First-principles data

| formula | space group | case | experiment | theory | remark | result |
|---|---|---|---|---|---|---|
| V2O3 | R-3m, rhombohedral | - | - | TPSS | - | average DOS within approximately ±0.2 eV of the Fermi level 0.405 states/eV per atom |
| AlGa5N6 | P-6m2, hexagonal | - | - | r²SCAN+D3(BJ) | - | CBM effective mass 0.18 m0 |
| Li4AgCl5 | I4/mmm, tetragonal | - | - | r²SCANh | - | computed bandgap 3.17 eV |
| TiNiGeSi | Pm, monoclinic | ε_biax = -0.8% in the (001) plane | - | DFT (PBEsol) | - | d_max from Ti to its first coordination shell 3.207 Å; strain perpendicular to the (001) plane 0.800 % |
| TaWN2 | P3m1, trigonal | - | - | optB88-vdW | - | V/N 12.6 A^3/atom |
| LaZn2 | P6/mmm | +2.25% shear strain between [1-100] and [0001] | - | PET-OMat-S (machine-learned potential) | - | elastic strain energy 0.418 meV atom⁻¹; shear component of the stress tensor 0.265 GPa |
| RuNi2AgAl4 | P4/mmm | - | - | PW91 | doubtful: it includes the strain energy of another functional's geometry | E_f -0.45 eV atom⁻¹ |
| K2ZrWO6 | P4/mmm, tetragonal | - | - | r2SCAN meta-GGA | - | a-axis length 4.034 Å; unit cell dimension c 8.187 Å; volumetric mass density 5.600 g/cc; average distance from each atom to its closest neighbor 2.132 Å; min. K–1NN distance 2.824 Å; d_max from K to its first coordination shell 2.924 Å |
| ordered Si0.5Ge0.5 | Cm, monoclinic | ε_biax = +1.6% in the (010) plane | - | DFT (PBE) | - | computed E_g^dir 0.812 eV |
| Sb2S3 | R-3m, rhombohedral | - | Sb2S3 (Pnma): volume = 24.25 Å³/atom (diffraction) | PET-OMAD-S+D3(BJ) (machine-learned potential) | - | V/N 22.3 A^3/atom |
| Fe3Si | Pm-3m, cubic | - | Fe3Si (Fm-3m): formation enthalpy = -93.8 kJ/mol (298 K) | SevenNet-l3i5 (machine-learned potential) | - | E_f -0.35 eV atom⁻¹ |
| Cu3In | P-3m1, trigonal | - | - | DFT-LDA | - | computed bandgap 0.00 eV |
| Hf2ZrTiO8 | Pmm2 | - | - | DFT (PBE) | - | computed E_g^dir 2.879 eV |
| WSSe | P-3m1, trigonal | - | WSSe (alloy, P63/mmc): optical gap = 1.77 eV (1 layer, micro-photoluminescence peak) | PBE0@PBE | - | computed E_g^dir 2.918 eV |
| ordered Al0.75In0.25P | P-43m, cubic | ε_biax = -0.5% in the (001) plane | - | SevenNet-l3i5 (machine-learned potential) | without LO-TO splitting | ω_max(Γ) 395 cm⁻¹ |
| CsKMnF6 | F-43m, cubic | - | - | DFT (PBEsol) | - | largest local spin magnetic moment μ_spin 2.697 μ_B |